SiO2 (space group Pna2_1, No. 33), +1.2% uniaxial strain parallel to [001]
functional: Tersoff (force field)
volume: 15.8 Å³/atom
measured: unstrained SiO2 (P3221): volume 12.56 Å³/atom (diffraction)

Au2Bi (space group Fd-3m), at 1.5 GPa
functional: PBE
volume: 21.7 Å³/atom
measured: Au2Bi (Fd-3m) at ambient pressure: volume 20.87 Å³/atom (diffraction)

zinc-blende ZrC (space group F-43m)
functional: r2SCAN
volume: 16.5 Å³/atom
measured: ZrC (Fm-3m): volume 12.98 Å³/atom (298 K, diffraction)

CrFe3O6 (space group R3, No. 146), -2% (0001) biaxial strain
functional: rigid-ion Morse (force field)
volume: 9.4 Å³/atom

Pb4Sb2O (space group I4/mmm, No. 139)
functional: PBE
volume: 29.8 Å³/atom

NiO (space group R-3m), +3% uniaxial strain along [11-20]
functional: PET-OMat-S (machine-learned potential)
volume: 9.5 Å³/atom
measured: unstrained NiO (Fm-3m): volume 9.08 Å³/atom (diffraction)

rock-salt RbH
functional: PET-OMAD-S (machine-learned potential)
volume: 26.1 Å³/atom
measured: volume 27.50 Å³/atom (diffraction)

BaAg2TiSe4 (space group I222, No. 23)
functional: PBEsol
volume: 26.0 Å³/atom

cristobalite-type AlPO4 (space group I-4)
functional: PBE
volume: 16.1 Å³/atom
measured: AlPO4 (P3121): volume 12.89 Å³/atom (diffraction)

MgCd2PAs (space group P3m1), +1.2% uniaxial strain along [11-20]
functional: SCAN
volume: 21.3 Å³/atom

Sr3Ir2MnO9 (space group P6_3mc, No. 186)
functional: PBE+U
volume: 13.2 Å³/atom

Pb4Sn2Bi2O13 (space group Imm2, No. 44)
functional: PBEsol
volume: 15.1 Å³/atom

W2Ga2BC (space group Amm2)
functional: PET-MAD-S 1.6 (machine-learned potential)
volume: 12.9 Å³/atom

YInGaN3 (space group I4mm)
functional: PET-OMat-S (machine-learned potential)
volume: 12.8 Å³/atom

ordered SnGe0.5Si1.5N4 (space group Pm, No. 6)
functional: PET-OMAD-S (machine-learned potential)
volume: 12.6 Å³/atom

Pd3Bi2Se2 (space group C2/m, No. 12), +1% (100) biaxial strain
functional: PET-OMat-S (machine-learned potential)
volume: 22.7 Å³/atom

Ta3SnSe6 (space group P6_3/mcm, No. 193)
functional: MACE-MPA-0 (machine-learned potential)
volume: 24.2 Å³/atom

KGeAsF2 (space group P-6m2, No. 187), P = 1.5 GPa
functional: revPBE
volume: 21.9 Å³/atom

ordered Sn0.25Si0.75O2 (space group C2/m, No. 12), -3% uniaxial strain parallel to [010]
functional: PET-MAD-S 1.6 (machine-learned potential)
volume: 8.7 Å³/atom

CdCuAl2 (space group P-3m1, No. 164)
functional: PET-MAD-S 1.6 (machine-learned potential)
volume: 18.6 Å³/atom

ordered HgTe0.5S0.5 (space group P4/mmm, No. 123), P = 1 GPa
functional: PBE
volume: 25.3 Å³/atom

Tl3I2Br (space group P-6m2, No. 187)
functional: PET-OMAD-S (machine-learned potential)
volume: 38.7 Å³/atom

CsCl-type RbCl
functional: RPBE
volume: 36.2 Å³/atom
measured: RbCl (Fm-3m): volume 35.60 Å³/atom (diffraction)

Co2MnMoO8 (space group C2/m)
functional: PBE+U
volume: 12.3 Å³/atom